Calculated properties

| formula | space group | system | method | remark | result | measured |
|---|---|---|---|---|---|---|
| V2CO | R-3m, no. 166 | - | DFT (PBE) | - | average DOS within approximately ±0.2 eV of the Fermi level 0.530 states/eV per atom; Fermi velocity averaged over the Fermi surface 4.002 10⁵ m/s | - |
| AlOs3YSi | P63/mmc, no. 194 | - | DFT (PBE) | - | volume 16.8 Å³/atom | - |
| ordered Mg0.25Zn0.75O | Pmm2, no. 25 | -3% biaxial strain parallel to (001), zero out-of-plane strain | DFT (PBEsol) | - | calculated electronic band gap 1.22 eV | Mg0.25Zn0.75O (alloy, P63mc): band gap 3.83 eV (film, optical absorption) |
| Hf3GeSi2N8 | Pm | - | DFT (PBEsol) | doubtful | formation energy per atom -1.08 eV per atom | - |
| TiCo6Si2 | P-6, no. 174 | under 9 GPa pressure | DFT (PBE) | - | average DOS within approximately ±0.2 eV of the Fermi level 1.025 states/eV per atom | - |
| ReSeTe | - | sheet | DFT (PBEsol) | - | average DOS within approximately ±0.2 eV of the Fermi level 0.869 states/eV per atom | - |
| α-Si3N4 | P31c | - | DFT (PBE) | - | electron effective mass 0.71 m_0 | Si3N4 (amorphous): electron mass 0.5 m_e (film, approximate value) |
| MoNbS3Se | P3m1, no. 156 | under 1 GPa pressure | r²SCAN+D3(BJ) | - | volume 18.9 Å³/atom | - |